| compound | symmetry | case | theory | remark | result | measured |
|---|---|---|---|---|---|---|
| CsCl-type cobalt monosilicide | - | uniaxially strained by -0.5% along [111] | PBEsol | - | density of states within about 0.2 eV of the Fermi level 0.900 states/eV per atom; mean Fermi velocity 2.448 10⁵ m/s; spin polarisation near the Fermi level -54.13 %; largest spin moment on one atom 0.470 μB; energy relative to the unstrained cell 0.190 meV/atom; uniaxial stress, positive in tension -1.073 GPa | - |
| V2FeC2 | Cmc21 | - | PBEsol | - | density of states within about 0.2 eV of the Fermi level 0.783 states/eV per atom; spin polarisation near the Fermi level -5.76 %; largest spin moment on one atom 1.001 μB | - |
| Fe2Rh5Pt | I4/mmm | - | BLYP+SOC | - | density of states within about 0.2 eV of the Fermi level 0.973 states/eV per atom; largest spin moment on one atom 2.998 μB; largest orbital moment on one atom, in size 0.064 μB | - |
| Hf4NbN4 | I4/m | - | r2SCAN | - | density of states within about 0.2 eV of the Fermi level 0.297 states/eV per atom | - |
| YRh2Al2 | I4/mmm | on the lattice of YCo2Al2 | PBEsol+SOC | - | density of states within about 0.2 eV of the Fermi level 0.535 states/eV per atom | - |
| CaInSn4 | Immm | - | PBEsol | - | density of states within about 0.2 eV of the Fermi level 0.477 states/eV per atom | - |
| Ta4ZnTlC2 | P-6m2 | - | r2SCAN | - | density of states within about 0.2 eV of the Fermi level 0.376 states/eV per atom | - |
| Hg2ZnTe3 | Immm | - | OFR2 | - | density of states within about 0.2 eV of the Fermi level 0.557 states/eV per atom | - |
| FeNi6Zn | P4/mmm | - | r2SCAN | - | density of states within about 0.2 eV of the Fermi level 0.537 states/eV per atom; spin polarisation near the Fermi level -37.04 %; largest spin moment on one atom 3.119 μB | - |
| MnTiVO4 | Cm | - | r2SCAN | not the ground state | density of states within about 0.2 eV of the Fermi level 0.354 states/eV per atom; spin polarisation near the Fermi level 52.32 %; largest spin moment on one atom 4.424 μB | - |
| Pt8Sn | I4/mmm | - | r2SCAN | - | density of states within about 0.2 eV of the Fermi level 0.960 states/eV per atom | - |
| Ta3V2CN4 | P3m1 | - | PBEsol | - | density of states within about 0.2 eV of the Fermi level 0.358 states/eV per atom | - |
| C54 titanium digermanide | - | -0.5% (010) biaxial strain | WC | - | density of states within about 0.2 eV of the Fermi level 0.364 states/eV per atom | - |
| AgSnBi | I4mm | - | LDA | - | density of states within about 0.2 eV of the Fermi level 0.456 states/eV per atom; shear modulus (Hill average) 10.35 GPa; Young's modulus (Hill average) 29.60 GPa; elastic constant C11 89.46 GPa; elastic constant C12 64.81 GPa; elastic constant C13 61.66 GPa | - |
| KCd2Hg2As3 | R-3m | - | r2SCAN-L | - | density of states within about 0.2 eV of the Fermi level 0.047 states/eV per atom | - |
| TiPt2Al5 | I4/mmm | - | vdW-DF-C09 | - | density of states within about 0.2 eV of the Fermi level 0.309 states/eV per atom | - |
| ordered Hf1.5Zr0.5OTe | P3m1 | in the Hf3ZrC2Te2 lattice | HSE06 | - | density of states within about 0.2 eV of the Fermi level 0.457 states/eV per atom | - |
| MnPtP | P4/nmm | - | PBEsol | - | density of states within about 0.2 eV of the Fermi level 0.605 states/eV per atom; spin polarisation near the Fermi level -40.27 %; largest spin moment on one atom 2.163 μB; magnetocrystalline anisotropy (positive for an easy axis) -0.317 meV/atom; magnetocrystalline anisotropy per volume (positive for an easy axis) -3.745 MJ/m³; orbital moment of the most magnetic element 0.015 μB | - |
| Ta6FeBi2 | P-62m | - | r2SCAN-L | - | density of states within about 0.2 eV of the Fermi level 0.681 states/eV per atom | - |
| CuAl6 | C2/m | - | r2SCAN | - | density of states within about 0.2 eV of the Fermi level 0.318 states/eV per atom | - |
| Hf5C3P2 | R-3m | - | PBEsol | - | density of states within about 0.2 eV of the Fermi level 0.327 states/eV per atom | - |
| TiMnFePt | Pmmm | - | r2SCAN+SOC | doubtful | density of states within about 0.2 eV of the Fermi level 0.519 states/eV per atom; largest spin moment on one atom 3.446 μB; largest orbital moment on one atom, in size 0.052 μB | - |
| Zr2Pt3 | Cmcm | - | PBEsol | - | density of states within about 0.2 eV of the Fermi level 0.516 states/eV per atom | - |
| Fe2AlB2 MAB phase | - | +3.6% [100] uniaxial strain, lateral dimensions fixed | MS-PBEl | - | density of states within about 0.2 eV of the Fermi level 0.207 states/eV per atom; spin polarisation near the Fermi level 24.91 %; largest spin moment on one atom 1.515 μB; energy relative to the unstrained cell 15.35 meV/atom; uniaxial stress, positive in tension 14.77 GPa | unstrained Fe2AlB2 (orthorhombic Fe2AlB2 type, Cmmm): ordered moment 1.4 μB (for Fe, neutron powder diffraction) |
| ordered CoPdSb0.5As0.5 | P4mm | - | HISS | - | density of states within about 0.2 eV of the Fermi level 0.127 states/eV per atom | - |
| UCoGa5 | P4/mmm | uniaxially strained by +1% along [001] | PBEsol | - | density of states within about 0.2 eV of the Fermi level 0.671 states/eV per atom; energy relative to the unstrained cell 1.005 meV/atom; uniaxial stress, positive in tension 1.789 GPa | - |
| TaTe2 | Fmm2 | - | rev-vdW-DF2 | - | density of states within about 0.2 eV of the Fermi level 0.944 states/eV per atom; mean Fermi velocity 2.538 10⁵ m/s | - |
| VWFe4 | F-43m | - | PBEsol | - | density of states within about 0.2 eV of the Fermi level 1.399 states/eV per atom; spin polarisation near the Fermi level 18.93 %; shear modulus (Hill average) 124.2 GPa; Young's modulus (Hill average) 322.3 GPa; elastic constant C11 416.0 GPa; elastic constant C12 189.6 GPa | - |
| PdInF6 | P-1 | - | r2SCAN | doubtful: the average over energy may be far from the value at the Fermi level itself, and can even change the other way | density of states within about 0.2 eV of the Fermi level 0.589 states/eV per atom | - |
| HfRu3C | Pm-3m | -1.6% (110) biaxial strain | BLYP | - | density of states within about 0.2 eV of the Fermi level 0.294 states/eV per atom | - |
| 2H-tantalum disulfide | - | uniaxially strained by +1.2% along [1-100] | rVV10 | - | density of states within about 0.2 eV of the Fermi level 0.838 states/eV per atom; energy relative to the unstrained cell 1.538 meV/atom; uniaxial stress, positive in tension 1.958 GPa | - |
| Ca6Sc2O | Fm-3m | - | HISS | - | density of states within about 0.2 eV of the Fermi level 0.786 states/eV per atom; shear modulus (Hill average) 12.55 GPa; Young's modulus (Hill average) 33.00 GPa; elastic constant C11 35.04 GPa; elastic constant C12 27.10 GPa; elastic constant C44 25.73 GPa | - |